| Formula | Space group | Case | Method | Remark | Result | experiment |
|---|---|---|---|---|---|---|
| monocalcium phosphate | P-1 | - | DFT-r2SCAN | - | volume 10.0 Å³ per atom | volume = 10.05 Å³/atom (diffraction) |
| GdHf3Ti7AsO24 | P1 | - | DFT-r2SCAN | the magnetic order is undecided | largest atomic moment 6.83 μB; magnetisation 0.20 T | - |
| ordered Ni<sub>2</sub>Ge<sub>0.5</sub>Si<sub>0.5</sub> | Pmn2<sub>1</sub> | C at an interstitial site | DFT-r2SCAN | - | binding energy of one added C atom -2.82 eV; volume that one added C atom takes up 8.1 Å³; change of the cell's net moment with one C atom added 0.00 μB | - |
| LiMgPtGa | P-3m1 | (0001) facet | DFT-PBEsol | - | work function 2.87 eV | - |
| LiBiO3 | Pnna | - | DFT-HSE06 | - | calculated least direct gap 2.45 eV; calculated band gap with spin-orbit coupling 2.49 eV; density 7.25 g/cm³; energy above competing phases 27 meV/atom | LiBiO3 (Pccn): optical gap = 1.8 eV (diffuse reflectance) |
| half-Heusler ScAuSn | - | (100) facet, slab: large | RPBE | - | adsorption energy of H by RPBE -0.13 eV; adsorption energy of CO by RPBE -0.75 eV; adsorption energy of H less that of CO by RPBE 0.62 eV | - |
| NiCu<sub>44</sub>Ge<sub>5</sub> | Pmm2 | - | DFT-PBEsol | - | shear modulus 48 GPa; Young's modulus 132 GPa | - |
| Ca<sub>2</sub>LuTaO<sub>6</sub> | Pc | - | r2SCAN, of the electrons alone, at long wavelengths | - | birefringence 0.051; refractive index 1.993 | - |
| W<sub>2</sub>ReRh<sub>3</sub> | P2/m | - | DFT-r2SCAN | - | mean energy of a set of vacancies 2.88 eV | - |
| RaNb<sub>2</sub>O<sub>3</sub> | I4/mmm | - | DFT-r2SCAN | - | energy of formation -2.34 eV per atom | - |
| Zn<sub>4</sub>GeS<sub>6</sub> | I-42d | (106) facet | DFT-r2SCAN | may be polar | surface energy 0.67 J/m² | - |
| Mg3RuGa2 | Immm | - | DFT-r2SCAN | - | energy of formation -0.21 eV per atom | - |
| ordered In<sub>0.5</sub>Ga<sub>0.5</sub>Sb | Pna2<sub>1</sub> | - | r2SCAN+rVV10 | - | volume 31.4 Å³ per atom | - |
| delafossite CuGaO2 | R-3m | (11-20) surface, on: cation | DFT-r2SCAN | - | adsorption energy of H2O on a metal or metalloid ion -1.05 eV; adsorption energy of NH3 on a metal or metalloid ion -1.26 eV; adsorption energy of H2O on a metal or metalloid ion less that of NH3 0.21 eV | - |
| InMo<sub>3</sub>O<sub>6</sub> | P1 | - | DFT-r2SCAN | - | energy of formation -1.75 eV per atom | - |
| NbAgZn | Cmme | - | DFT-r2SCAN | - | energy of formation -0.03 eV per atom | - |
| Mn<sub>3</sub>(SeO<sub>3</sub>)<sub>4</sub> | P-1 | - | r2SCAN+U+rVV10 | - | calculated least direct gap 0.80 eV | - |
| Y<sub>2</sub>OsRh | Fm-3m | - | DFT-r2SCAN | - | bulk modulus 128 GPa | - |
| α-PbO2 | Pbcn | (021) surface | r2SCAN+rVV10 | - | surface energy 1.25 J/m² | - |
| AuAlF8 | P-1 | - | r2SCAN+rVV10 | - | energy of formation -2.13 eV per atom | - |
| CsBaLa32As30 | P422 | - | DFT-r2SCAN | - | energy of formation -1.41 eV per atom | - |
| Sn2Nb2O7 | C2/c | (110) surface | r2SCAN+rVV10 | - | surface energy 0.82 J/m² | - |
| CaNi<sub>3</sub>B<sub>2</sub> | P6/mmm | - | DFT-PBEsol | - | volume 10.8 Å³ per atom | - |
| LuBiO<sub>2</sub> | R-3m | - | HSE06 with spin-orbit coupling | - | calculated band gap 0.00 eV | - |